Computed values

We ran GGA-PBEsol on Cu3As2O8 (No. 2) (-0.75% [100] uniaxial strain) (remark: not the ground state) and found that its average volume per atom is 11.8 Å^3/atom. In experiments on unstrained Cu3As2O8 (P21/c), the volume is 11.89 Å³/atom (diffraction).
We ran SevenNet-l3i5 (machine-learned potential) on LiRuS3 (No. 148) and found that its elastic stiffness constant C44 is 14.17 GPa, its VRH Poisson's ratio is 0.348, its longitudinal sound speed in the polycrystalline material is 4.136 km/s, its isotropic aggregate V_S is 1.997 km/s and its elastic Debye temperature θ_D is 260.1 K.
When hexagonal Gd2O3 (No. 164) (sheared by +5.4% between the [11-20] and [1-100] axes) is calculated with r²SCAN, the net magnetization is 2.80 Bohr magnetons per atom.
When SrSn3Ti4O12 (No. 38) (-0.5% [010] uniaxial strain) is calculated with SG4 (remark: doubtful), the conduction-band effective mass is 1.24 m0.
When NaBi2S3F (No. 11) is calculated with B3PW91, the computed smallest valence-to-conduction band gap at the same k-point is 2.926 eV and the median optical transition energy is 5.138 eV.
We ran TM on PdPt3Ge8 (Pm-3m) and found that its average volume per atom is 17.8 Å^3/atom.
We ran GGA-PBEsol on Mn3NiAl4 (No. 47) and found that its net magnetization is 0.58 Bohr magnetons per atom.
When CaLu2TiP4 (No. 10) is calculated with r²SCAN, the Lu-site bond length averaged over the 6 nearest neighbours is 2.754 angstrom.
When Cs2U2O7 (No. 12) (+2.25% biaxial strain parallel to (001)) is calculated with HSE, the computed band gap is 3.54 eV.
We ran GGA-PBEsol on MoGa2SbO8 (No. 65) (remark: not the ground state) and found that its net magnetization is 0.08 Bohr magnetons per atom.
We ran PBEsol+SOC on Sb2AsTe (C2/m) and found that its N(E) within ~0.4 eV of E_F is 0.551 states/eV per atom.
When Na2BiSbO4 (No. 5) is calculated with r²SCAN, the computed band gap is 1.53 eV.
We ran MS-PBEl on Au6CdBi (Pmm2) and found that its N(E) within ~0.2 eV of E_F is 0.237 states/eV per atom.
When Ca4P2BrCl (No. 82) is calculated with HSE, the computed smallest valence-to-conduction band gap at the same k-point is 2.292 eV.
When Al8PAs5Sb2 (No. 160) (-1% biaxial strain parallel to (11-20)) is calculated with GGA-PBEsol, the computed smallest valence-to-conduction band gap at the same k-point is 0.589 eV.
We ran DD-RSH-CAM on C4H8N2O4 (No. 12) and found that its computed band gap is 7.12 eV.